Simulation summary

When calcite-type AlBO3 (R-3c) (gap: HSE06, wavelength: 193, thickness: 500) is calculated with an independent-particle absorption spectrum (r²SCAN, shifted to HSE06's gap), the theoretical energy of the absorption threshold above the fundamental gap is 0.59 eV, the n(193 nm) is 1.85 and the birefringence value (Δn) at λ = 193 nm is 0.091.

When the (001) facet of La2CoCuGa6 (P4mm) is calculated with RPBE, the final-state energy EFS for CH4 dissociation (adjacent fragments, RPBE) is 0.16 eV.

We ran VASP (PBEsol with hybrid band edges) on GaAs grown in a hydrogen ambient (10^−1 bar, 550 °C, anion share 0.4) with Zn at a doping level of 10^18.3 cm⁻³ and given a post-growth anneal at 475 °C and found that its log10 of the p-type carrier density in 1/cm³ is 18.30, its log₁₀ of the concentration of compensating charges in cm⁻³ is 12.92 and its chemical potential excess over saturation is -0.270 eV.

When Si: the Si(001) surface with 1 Cl, 1 Ge and 3 Si added, structure 9f9862 is calculated with our DFT code (PBEsol), the E_rel (start = 0) is -2.02 eV.

We ran VASP (PBEsol, Makov-Payne) on polar HfO2 with an O3c vacancy next to Y (Δμ(O) = −2 eV) and found that its thermal ionisation energy of the first trapped electron is 1.61 eV, its relaxation energy E_rel of the first electron is 1.01 eV, its first-electron optical trap depth is 2.62 eV and its E_bind is 0.913 eV.

We ran r2SCAN on interstitial C in orthorhombic NiGe (Pnma) and found that its Eb of one added C atom is -3.16 eV, its ΔV_rel(C_i) is 11.0 Å^3 and its change in total cell magnetisation on addition of one carbon atom is 0.00 μ_B.

When SrCuSi (P63/mmc) is calculated with r2SCAN, the V/N is 22.5 Å³/atom.

When Cs8S11 (Pm) is calculated with HSE06, the theoretical smallest direct band-gap energy Eg,dir is 2.30 eV.

We ran PBEsol rigid separation on the MoC/HfO2 (2.2 nm)/SiO2 (1 nm) gate stack with 2 Sc in the cap plane and 3 Ta plus 1 Ti in the contact plane and found that its W_sep is 5.79 J/m^2.

When platinum on the (111) face of palladium (temperature 250 °C, pressure 100 Pa) is calculated with our DFT code (PBE) (remark: counted from water less hydrogen), the ΔE(O*) is 1.29 eV.

When CaSn(BO3)2 (R-3) is calculated with r²SCAN+rVV10, the ΔHf is -2.68 eV/atom.

When In2O3: In2O3 with 4 F added and 1 O removed, in charge state −1, structure 069cbc is calculated with our DFT code (PBEsol), the E_rel (start = 0) is 0.46 eV.

When the 4H polytype of SiC containing 10^19.2 Al dopant atoms/cm³ after 1600 °C growth in a 10^−1 bar hydrogen ambient with anion share 1 followed by annealing at 1200 °C is calculated with HSE06 defect energies in mass action (remark: hydrogen from H2 or its compound with the anion, whichever gives it the lower chemical potential), the log10 of the p-type carrier density in 1/cm³ is 18.01, the log₁₀ of the concentration of compensating charges in cm⁻³ is 14.95 and the chemical potential excess over saturation is -0.184 eV.

We ran r²SCAN+rVV10 on AuIn2 (Fm-3m) and found that its V/N is 23.2 Å³/atom. Measurements on it find a volume of 22.91 Å³/atom (diffraction).

When Cu2O:Mg ([Mg] = 10^16.6 cm⁻³, growth temperature 880 °C, anion share 1) is calculated with our DFT code (r²SCAN), the acceptor ionisation energy is 0.145 eV.

We ran r²SCAN+rVV10 on Na3BiS4 (P-421c) and found that its calculated density is 3.64 g/cc, its energy above the lowest-energy combination of other phases is 157 meV per atom and its cohesive energy (E_coh) is 3.08 eV/atom.

We ran r²SCAN, with faces that PET-OMat relaxed and DFT didn't on CsGdO2 (R-3m) and found that its E_form (5 nm NP, MLFF-only slab relaxation) is -2.768 eV/atom.

We ran r2SCAN on BaAgGe (P63/mmc) and found that its V/N is 28.9 Å³/atom.

We ran PBE on fcc scandium and found that its total magnetic moment per atom is 0.00 μB/atom.

When the (001) surface of SrLu11Ir12 (P4/mmm) is calculated with r2SCAN, the surface energy is 0.93 J/m^2.

We ran HSE06 on zinc chromate (ZnCrO4) (Cmcm) and found that its theoretical energy gap is 3.34 eV.

When KErS2 (R-3m) is calculated with r2SCAN, the V/N is 25.3 Å³/atom. In experiments on it, the volume is 25.17 Å³/atom (296 K, diffraction).

When the (010) facet of K2BeO2 (P21/c) is calculated with r²SCAN+rVV10, the VBM depth below vacuum is 3.06 eV.

We ran r²SCAN+D4 on CuSbI (P-3m1) and found that its total magnetic moment per atom is 0.00 μB/atom.